{"compound": "marcasite-type ruthenium diantimonide", "method": "r²SCAN-L", "energy of formation [eV per atom]": -0.2, "experimental value": "formation enthalpy = -50.4 kJ/mol (give or take 0.016, by direct synthesis calorimetry)"}
{"compound": "rutile iridium oxide", "method": "DFT-PBE", "energy of formation [eV per atom]": -0.8, "experimental value": "formation enthalpy = -0.838 eV/atom (298 K)"}
{"compound": "HgCs2Se2", "space_group": "Pbam", "method": "DFT-HSE06", "energy of formation [eV per atom]": -1.0}
{"compound": "Mn2BaP2", "space_group": "I4/mmm", "method": "MS2", "energy of formation [eV per atom]": -0.9}
{"compound": "Zr5Sn3", "space_group": "P63/mcm", "method": "r²SCAN+rVV10", "energy of formation [eV per atom]": -0.7, "experimental value": "formation enthalpy = -569.6 kJ/mol (direct synthesis calorimetry)"}
{"compound": "barium tetratitanate", "space_group": "Pmmn", "method": "RPBE", "energy of formation [eV per atom]": -2.9}
{"compound": "cubic rubidium hexabromostannate", "method": "DFT-PBEsol", "energy of formation [eV per atom]": -1.2}
{"compound": "thenardite-type cadmium orthosilicate", "method": "vdW-DF2", "energy of formation [eV per atom]": -2.0}
{"compound": "Ga2Ru", "space_group": "Fddd", "method": "B3LYP", "energy of formation [eV per atom]": -0.4, "experimental value": "formation enthalpy = -123 kJ/mol, or -0.425 eV per atom (give or take 0.017, by direct synthesis calorimetry)"}
{"compound": "alpha-germanium selenide", "method": "vdW-DF-cx", "energy of formation [eV per atom]": -0.2, "experimental value": "formation enthalpy = -50.3 kJ/mol (298.15 K, fluorine combustion calorimetry)"}
{"compound": "RhSi", "space_group": "P21/c", "method": "BEEF-vdW", "energy of formation [eV per atom]": -0.8, "experimental value": "RhSi (P213): formation enthalpy = -122.17 kJ/mol"}
{"compound": "inverse spinel nickel ferrite", "space_group": "Imma", "method": "DFT-r2SCAN", "energy of formation [eV per atom]": -1.6, "experimental value": "NiFe2O4 (cubic, Fd-3m): formation enthalpy = -1077 kJ/mol"}
{"compound": "YbNaS2", "space_group": "R-3m", "method": "optB88-vdW", "energy of formation [eV per atom]": -1.7}
{"compound": "Au3Ho", "space_group": "Pmmn", "method": "OFR2", "energy of formation [eV per atom]": -0.8}
{"compound": "Tl2TeBr6", "space_group": "P4/mnc", "method": "r²SCAN+D3", "remark": "D3 may have made this false", "energy of formation [eV per atom]": -0.7}
{"compound": "Fe2P-type Pt2Ge", "space_group": "P-62m", "method": "BEEF-vdW", "energy of formation [eV per atom]": -0.3}